DFT results

## antifluorite sodium oxide
MACE-MPA-0 (machine-learned potential) results
volume: 14.6 Å³/atom
observed: volume 14.25 Å³/atom (diffraction)

## Pt4Al2P3I3 [P3m1]
PET-OMAD-S (machine-learned potential) results
volume: 20.6 Å³/atom

## Bi₂Sb₂Se₃Te₃ [C2/m], (010) surface, d_slab = 6.3 Å
PBEsol results
calculated smallest direct gap: 0.151 eV

## Na₄AgCl₅ [Immm]
PET-OMat-S (machine-learned potential) results
formation energy: -1.68 eV/atom